1. Ga₂Al₃P₅ (No. 160), pressure: 2 GPa: DFT-PBEsol ε(0) 11.2
2. Y₂GaSi₂ (No. 12): PET-OMAD-S (machine-learned potential) highest Γ-point phonon frequency of the simulation cell 389.1 cm^-1
3. InAlP2 (P-4m2), -3% biaxial strain in the (100) plane: DFT (r2SCAN) strain energy 20.79 meV per atom, mean in-plane stress σ∥ (positive = tensile) -4.882 GPa
4. InGa3S4 (Pm): DFT-PBEsol B0 32 GPa
5. Cd₂SnPbGe₂P₂As₂ (No. 1), +0.8% (100) biaxial strain: DFT (r2SCAN) electronic density of states near the Fermi level (within about 0.2 eV) 0.067 states/eV per atom, strain energy 0.952 meV per atom, mean in-plane stress σ∥ (positive = tensile) 0.753 GPa
6. Ti₃Sn (No. 221), +1% strain along [111], no Poisson relaxation: vdW-DF-cx wavenumber of the lowest-lying optical phonon at the Brillouin zone centre (negative if imaginary) 160.4 cm^-1
7. Pd₂Cu₂Zn (No. 139): DFT (LDA) V/N 12.4 Å^3/atom
8. C15 LaNi₂: DFT (r2SCAN) mass per unit volume 8.715 g/cm^3, mean nearest-neighbor separation 2.733 Å, a-axis lattice constant 7.310 Å, mean bond length between the Ni site and its 6 nearest neighbours 2.585 Å [measured: a = 7.387 Å (MgCu2 type)]
9. NbCu3 (Pm-3m): rVV10 (remark: without LO-TO splitting) ω_max(Γ) 189 cm^-1
10. Ba₂SeH₂ (No. 139), -0.5% (100) biaxial strain: hybrid DFT (HSE06) calculated direct gap Eg,dir 2.961 eV, strain energy 0.313 meV per atom, mean in-plane stress σ∥ (positive = tensile) -0.421 GPa
11. Ba₂MgIn₃ (No. 8), pressure: 2 GPa: DFT-PBEsol electronic density of states near the Fermi level (within about 0.2 eV) 0.585 states/eV per atom
12. TiNiSi (P4/nmm): DFT-PBEsol ab-plane ρ × λ 23.94 10⁻¹⁶ Ω m², ρλ along the c-axis 19.59 10⁻¹⁶ Ω m², Poisson's ratio (Voigt–Reuss–Hill average) 0.272, isotropic aggregate VP 7.293 km s⁻¹, shear sound speed (polycrystalline) 4.080 km s⁻¹, elastic Debye temperature θD 574.4 K
13. ScInTe₂ (No. 194): DFT (r2SCAN) mass per unit volume 5.580 g/cm^3, mean nearest-neighbor separation 3.059 Å, a-axis lattice constant 4.201 Å, c-axis length 16.16 Å, mean bond length between the Te site and its 3 nearest neighbours 2.950 Å
14. RhIr₂ (No. 164): DFT (r2SCAN) V/N 14.0 Å^3/atom
15. A15 Mo₃Pt: DFT-PBEsol B0 292 GPa
16. SrCaMgPAs (Cmc21), at 1 GPa: hybrid DFT (HSE06) calculated band gap 1.78 eV
17. Ru₂Rh₄In₅Ga (No. 107): PET-OMat-S (machine-learned potential) V/N 16.5 Å^3/atom
18. LuScB₂O₆ (No. 148), uniaxial strain ∥ [0001]: -0.5%: hybrid DFT (HSE06) wavenumber of the lowest-lying optical phonon at the Brillouin zone centre (negative if imaginary) 137.1 cm^-1
19. AgAuCuVTe4 (P222): DFT (r2SCAN) wavenumber of the lowest-lying optical phonon at the Brillouin zone centre (negative if imaginary) 37.47 cm^-1
20. NaF (sodium fluoride) (No. 139): AFQMC cohesion energy 3.889 eV atom⁻¹ [measured: NaF (Fm-3m): cohesive energy = 760 kJ/mol, or 3.94 eV per atom (atomization energy of the solid, per formula unit)]
21. Ga₇AlSe₈ (No. 156): r²SCAN+D3(BJ) V/N 24.6 Å^3/atom
22. TaMoSiC₃ (No. 156): HISS electronic density of states near the Fermi level (within about 0.2 eV) 0.293 states/eV per atom
23. Au₄Si (No. 121): DFT-PBEsol V/N 17.5 Å^3/atom
24. Cs2PbF6 (P-3m1): vdW-DF3-opt2 enthalpy of formation -2.55 eV atom⁻¹
25. SO₂Cl₂ (sulfuryl chloride) (No. 43), pressure: 2 GPa: HSE06+D3 (remark: doubtful: it relaxed to a cell whose proportions differ from the given one's by over 8%; without LO-TO splitting) ω_max(Γ) 1423 cm^-1
26. In3AlP2As2 (Amm2), +0.5% uniaxial strain along [001]: DFT-PBEsol (remark: without LO-TO splitting) ω_max(Γ) 364 cm^-1
27. Ba2BiSb2 (Immm): DFT-PBEsol calculated band gap 0.00 eV
28. ilmenite-type zinc metatitanate (No. 148), -1.2% (0001) biaxial strain: r²SCAN+D3(BJ)-ATM V/N 10.1 Å^3/atom
29. LiScNiSi (No. 216), -1.2% (001) biaxial strain: PET-OMat-S (machine-learned potential) (remark: without LO-TO splitting) ω_max(Γ) 459 cm^-1
30. marcasite-type osmium diphosphide: SevenNet-l3i5 (machine-learned potential) V/N 14.9 Å^3/atom [measured: volume = 14.64 Å³/atom (diffraction)]
31. SbBiTeSe2 (Cm): r²SCAN+D3(BJ) directional harmonic mean hole mass ⟨1/mh*⟩⁻¹ 0.191 mₑ
32. Ti3ZnC2 (P63/mmc): LAK V/N 12.9 Å^3/atom